Formula & Symmetry & Functional & Result & experimental value \\
\hline
CaMgSi (calcium magnesium silicide) & Pnma & optB88-vdW & formation enthalpy -0.52 eV atom⁻¹ & - \\
GaN (gallium nitride) & - & HSEsol & rigidity modulus μ of the isotropic aggregate 119 GPa; polycrystalline elastic modulus E 300 GPa; aggregate Poisson's ratio 0.262; elastic stiffness coefficient c$_{11}$ 383 GPa; elastic stiffness coefficient c$_{12}$ 144 GPa; elastic stiffness coefficient c$_{13}$ 105 GPa & shear modulus = 123 GPa (isotropic average of measured elastic constants), Young's modulus = 308 GPa (single crystal), Poisson's ratio = 0.18 (single crystal, 298 K), C11 = 374 GPa (wurtzite), C12 = 145 GPa (single crystal, 300 K), C13 = 106 GPa (single crystal, 300 K) \\